formula & symmetry & case & theory & remark & result & experiment \\
\hline
Pb$_{2}$TiCaO$_{6}$ & F$\bar{4}$3m, cubic & - & EV93 & doubtful & hole effective mass (harmonic mean over directions) 1.440 m₀ & - \\
GaB3N4 & Imm2 & - & DFT-LDA & doubtful & hole effective mass (harmonic mean over directions) 0.764 m₀ & - \\
Cd2TaN3 & C2/m & - & GGA-PBEsol & doubtful & hole effective mass (harmonic mean over directions) 0.575 m₀ & - \\
double perovskite NbCoSr$_{2}$O$_{6}$ & Fm$\bar{3}$m, cubic & - & DFT-LDA & doubtful & hole effective mass (harmonic mean over directions) 2.905 m₀ & - \\
Y$_{4}$In$_{3}$BN$_{8}$ & P3m1, trigonal & P = 10 GPa & GGA-PBEsol & - & hole effective mass (harmonic mean over directions) 4.463 m₀ & - \\
Fr2KAlCl6 & Fm-3m & - & GGA-PBEsol & doubtful & hole effective mass (harmonic mean over directions) 2.358 m₀ & - \\
Ga$_{4}$CdP$_{4}$Se & R3m, rhombohedral & at the lattice parameters of CdGa$_{4}$As$_{4}$Se & AK13 & - & hole effective mass (harmonic mean over directions) 0.298 m₀ & - \\
GeSb$_{4}$S$_{7}$ & P$\bar{3}$m1, trigonal & ε$_{biax}$ = -0.75% in the (0001) plane & GLLB-SC & - & hole effective mass (harmonic mean over directions) 0.566 m₀ & - \\
V2O5 & Pbam & +4.5% shear strain between [010] and [001] & GGA-PBEsol & doubtful: it relaxed to a cell whose proportions differ from the given one's by over 8% & hole effective mass (harmonic mean over directions) 2.681 m₀; total energy per atom referenced to zero strain 2.647 meV/atom; shear component of the stress tensor 1.351 GPa & - \\
SnCdTlKSe$_{4}$ & I222, orthorhombic & - & OFR2 & doubtful & hole effective mass (harmonic mean over directions) 1.256 m₀ & - \\
Cd3HgS3Se & Amm2 & - & GGA-PBEsol & - & hole effective mass (harmonic mean over directions) 0.161 m₀; VRH shear modulus G 16.61 GPa; aggregate Young's modulus Y (VRH) 45.57 GPa; ν$_{VRH}$ 0.372; speed of sound (longitudinal, polycrystalline) 3.756 km/s & - \\
C$_{3}$H$_{20}$N$_{4}$Te$_{10}$ & Fmm2, orthorhombic & - & r2SCAN+D3(BJ) & doubtful & hole effective mass (harmonic mean over directions) 2.120 m₀ & - \\
C9H8ClNO3 & P-1 & at 3 GPa & rVV10 & doubtful & hole effective mass (harmonic mean over directions) 3.760 m₀ & - \\
Ga$_{2}$STe$_{2}$ & C2/m, monoclinic & - & DFT-LDA & - & hole effective mass (harmonic mean over directions) 0.389 m₀ & - \\
WS$_{2}$ & P$\bar{6}$m2, hexagonal & ε$_{biax}$ = +1.5% in the (0001) plane & r2SCAN+D3(BJ) & - & hole effective mass (harmonic mean over directions) 0.647 m₀; total energy per atom referenced to zero strain 7.523 meV/atom; ⟨σ$_{∥}$⟩ (tension positive) 4.335 GPa & WS2 (single layer, P63/mmc): hole mass = 0.39 m_e (monolayer, film, 300 K, parabolic fit of ARPES bands) \\
C$_{6}$H$_{2}$Cl$_{2}$O$_{4}$ & P2$_{1}$/c, monoclinic & ε$_{biax}$ = +1% in the (001) plane & r2SCAN+D3(BJ) & - & hole effective mass (harmonic mean over directions) 2.937 m₀; total energy per atom referenced to zero strain 0.235 meV/atom; ⟨σ$_{∥}$⟩ (tension positive) 0.244 GPa & - \\
ScInB$_{2}$N$_{4}$ & P3m1, trigonal & - & vdW-DF & - & hole effective mass (harmonic mean over directions) 0.646 m₀ & - \\
C12H14N4O6Zn & P-1 & - & r2SCAN+D3(BJ) & doubtful & hole effective mass (harmonic mean over directions) 2.864 m₀ & - \\
RbAuF6 & R-3 & - & GGA-PBEsol & - & hole effective mass (harmonic mean over directions) 4.538 m₀; VRH shear modulus G 7.56 GPa; aggregate Young's modulus Y (VRH) 19.41 GPa; C$_{11}$ 27.63 GPa; C$_{12}$ 9.30 GPa & - \\
C$_{10}$H$_{6}$Se$_{2}$ & P$\bar{1}$, triclinic & at the lattice parameters of C$_{10}$H$_{6}$S$_{2}$ & r2SCAN+D3(BJ) & doubtful & hole effective mass (harmonic mean over directions) 1.888 m₀ & - \\
BiBa$_{2}$SbO$_{2}$Te$_{3}$ & Cm, monoclinic & - & GGA-PBEsol & doubtful & hole effective mass (harmonic mean over directions) 0.274 m₀ & - \\
ordered Sr$_{0.8}$Ca$_{0.2}$S & I4/mmm, tetragonal & - & GGA-PBEsol & - & hole effective mass (harmonic mean over directions) 0.495 m₀; VRH shear modulus G 35.57 GPa; aggregate Young's modulus Y (VRH) 87.64 GPa; C$_{11}$ 99.08 GPa; C$_{12}$ 45.09 GPa & - \\
GaCuSi$_{2}$O$_{6}$ & R3, rhombohedral & ε$_{biax}$ = +2% in the (0001) plane & rSCAN & doubtful & hole effective mass (harmonic mean over directions) 4.399 m₀ & - \\
InTlNa$_{2}$I$_{4}$ & Imma, orthorhombic & - & GGA-PBEsol & - & hole effective mass (harmonic mean over directions) 1.258 m₀ & - \\